Calculated properties

Calculations on orthorhombic Ag3In3Sn2 (Pmm2, #25) (at a pressure of 2 GPa) with DFT (LDA) yield a volume of 21 Å³/atom.
Calculations on rhombohedral Na5Cl4Br (R-3m, #166) (under biaxial strain of -2.25% in the (0001) plane) with DFT-PBEsol yield a volume of 22 Å³/atom.
Calculations on tetragonal K3NaCu4Mo4N8 (I-4m2, #119) (at a pressure of 1.5 GPa) with DFT-PBE yield a volume of 16 Å³/atom.
Calculations on tetragonal Zr2Fe4SnC (P4/mmm, #123) with PET-MAD-S 1.6 (machine-learned potential) yield a volume of 13 Å³/atom.
With DFT-PBEsol, we obtain for orthorhombic PbGe9 (Imm2, #44) (-4.5% uniaxial deformation along [100]) a volume of 25 Å³/atom.
Calculations on orthorhombic BaCaTi2O6 (Imm2, #44) (-2% uniaxial deformation along [100]) with rigid-ion Morse (force field) (remark: doubtful) yield a volume of 12 Å³/atom.
With DFT-PBE, we obtain for orthorhombic Ti2W2C3N (Fmm2, #42) a volume of 11 Å³/atom.
With PET-OMat-S (machine-learned potential), we obtain for K2AgCoF6 (Fm-3m) a volume of 15 Å³/atom.
With DFT-PBE, we obtain for VTiTaC3 (I4mm) a volume of 10 Å³/atom.
Calculations on cubic ScPb2TaO6 with vdW-DF-C09 yield a volume of 13 Å³/atom.
With DFT-PBE, we obtain for hexagonal TaPbS2 (P63/mmc, #194) a volume of 22 Å³/atom.
Experimentally, TiZn2 (P63/mmc) has a volume of 15.19 Å³/atom (diffraction). With DFT (r2SCAN), we obtain for hexagonal TiZn2 (P63/mmc, #194) a volume of 15 Å³/atom.